ordered Al0.25In0.75P0.5As0.5 (space group Fmm2) by PBE+D4 → average electron effective mass 0.05 m_e
InAlO3 (space group C2/m) by MACE-MPA-0 (machine-learned potential) → volume per atom 12.2 A^3/atom
ZrHf2GeO8 (space group Pmm2) by PBE+U → reciprocal of the direction-averaged inverse hole effective mass 2.977 m_e
ordered HfS1.5Se0.5 (space group P3m1), neutral native Hf interstitial, 24-atom cell, chemical potentials of the pure elements by MACE-MPA-0+D3(BJ) (machine-learned potential) → ΔE_f -1.85 eV
Cs2PdC2 (space group P-3m1) by HSE06@PBE → calculated largest energy gap near the Fermi level 2.796 eV, calculated energy gap between occupied and unoccupied states 2.796 eV
Si2GeP3, freestanding sheet by GGA-PBEsol (remark: doubtful: it includes the strain energy of another functional's geometry) → ΔE_f -0.08 eV per atom
4H-gallium selenide, freestanding sheet, number of layers: 3 by PBE0@PBE → calculated direct band gap 2.796 eV [measured: GaSe (P63mc): band gap 2.3 eV (film, 3 layers, 77 K, scanning tunnelling spectroscopy)]
In2S3 (indium sulfide) (space group R-3c), (10-11) surface, 8.2 Å thick by PBE+D3 → valence band maximum below the vacuum level 6.70 eV
ScGe2SbSe5 (space group P3m1), freestanding sheet, 1L nanosheet by rev-vdW-DF2 → calculated direct band gap 0.771 eV
WMoO4 (space group Cmmm), (010) surface, 14.0 Å film by PBEsol+U → average DOS within approximately ±0.2 eV of the Fermi level 0.355 states/eV per atom
ordered InAs0.75Sb0.25 (space group Amm2), Si substituting for As (site 2 of 2), 16.7% Si-doped by GGA-PBE → lattice parameter a 4.442 Å, lattice constant b 8.885 Å, c lattice constant 12.60 Å, ⟨d⟩ from the doped site to its 4 NNs 2.617 Å, ΔV_atom/V_atom -0.806 %
Al2AsP (space group P3m1), (11-20) surface, 5.9 Å film by HSE06@PBE → E_vac − E_CBM 4.20 eV
Si7Ge (space group P-43m) by AM05 → volume per atom 20.4 A^3/atom
SrIr2 (space group Fd-3m), Au substituting for Ir, 1 in 16 by GGA-PBE (remark: doubtful) → average DOS within approximately ±0.4 eV of the Fermi level 0.885 states/eV per atom
Ti2TaNbC4 (space group P2/m), neutral Nb vacancy, 32-atom cell, from the pure elements by GGA-PBE → ΔE_f 5.94 eV
KHg2, film, in (110) orientation,, ca. 11 Å thick, outermost mercury exchanged for zinc by r2SCAN meta-GGA → vacuum work function 2.76 eV
YIn3Ga3AlN8 (space group Pm) by GGA-PBE → crystallographic density D_x 5.801 g cm⁻³, average nearest-neighbor distance ⟨d_NN⟩ 2.017 Å, lattice parameter a 5.938 Å, lattice constant b 3.409 Å, c lattice constant 11.05 Å, lattice angle β of the conventional cell 90.14 °
Fe2CoNi (space group P4/mmm), (110) surface, 8.2 Å thick by DFT-LDA → net spin moment 1.97 Bohr magnetons per atom
3R-molybdenum diselenide by r2SCAN+rVV10 → volume per atom 20.7 A^3/atom
ordered Mg0.2Cd0.8Se (space group Cm) by GGA-PBE → average electron effective mass 0.08 m_e
alpha-tantalum by GGA-PBE → lattice parameter a 3.320 Å, crystallographic density D_x 16.42 g cm⁻³, average nearest-neighbor distance ⟨d_NN⟩ 2.875 Å, average bond length from Ta to its 8 closest atoms 2.875 Å [measured: a = 3.3 Å (bcc, bulk), density 16600 kg/m³, or 16.6 g/cm³ (at STP)]
ZnCd2Hg3S3Te3 (space group Cm), (010) surface, 13.0 Å thick by Stillinger-Weber (force field) → surface energy σ 0.58 J/m²
L12 MnPt3 (space group Pm-3m), Cu substituting for Mn, 1 in 8 by GGA-PBE → ΔE_sub 0.98 eV
Ge2Si (space group C2/m), (100) surface, 18.0 Å film, hydrogen-capped by PET-OMAD-S (machine-learned potential) → E_surf with the bulk solid and H2 molecules as reference states 0.234 J/m²